First-principles data

[r2SCAN50] monoclinic KLa₂NbO₆ (C2/m, no. 12): calculated Eg^dir = 8.342 eV
[DFT-PBEsol] tetragonal La₃Ta₂N₅O₂ (I4/mmm, no. 139): ΔHf = -2.03 eV atom⁻¹
[TPSS] Zr3CoPd2Ge3 (Amm2) (remark: doubtful: it includes the strain energy of another functional's geometry): ΔHf = -0.84 eV atom⁻¹
[PET-OMat-S (machine-learned potential)] FeIr2Ga3 (P4/mmm): B0 = 194 GPa
[DFT-r2SCAN] CoRuHf3Si4 (Cm): crystal density = 9.647 g/cm³, average distance from each atom to its closest neighbor = 2.432 Å, a-axis length = 9.955 Å, unit cell dimension b = 3.918 Å, cell parameter along the c axis = 7.544 Å, β angle of the conventional unit cell = 109.1 °
[DFT-r2SCAN] tetragonal Sc₄Co (I4/m, no. 87): ΔHf = -0.10 eV atom⁻¹
[DFT-PBEsol] V7Ni (I4/mmm): softest optical mode frequency at q = 0 (negative if unstable) = 162.1 cm^-1
[DFT-HSE06] tetragonal HfScIr₂ (P4₂/mmc, no. 131), +3.6% uniaxial strain along [100]: calculated bandgap energy = 0.00 eV
[DFT (LDA)] orthorhombic MnCoB₂ (Pmc2₁, no. 26), at 6 GPa (remark: doubtful): magnetocrystalline anisotropy energy E_MCA (positive favors an easy axis) = 0.001 meV per atom, MAE density (easy axis if positive) = 0.032 MJ/m³, orbital magnetic moment of the most magnetic element = 0.002 μ_B
[MEAM (force field)] tetragonal Co₃Pd₅ (P4/mmm, no. 123): B0 = 260 GPa
[SCAN+rVV10] orthorhombic Cu₂HgSnS₂Te₂ (Fmm2, no. 42): average DOS within approximately ±0.2 eV of the Fermi level = 0.088 states/eV per atom
[PET-MAD-S 1.6+D3(BJ) (machine-learned potential)] rhombohedral Bi2Te3 (R-3m), +1.6% uniaxial strain along [0001]: volume per atom = 35.3 Å^3/atom; vs lab value: unstrained Bi2Te3 (R-3m): volume 33.95 Å³/atom (diffraction)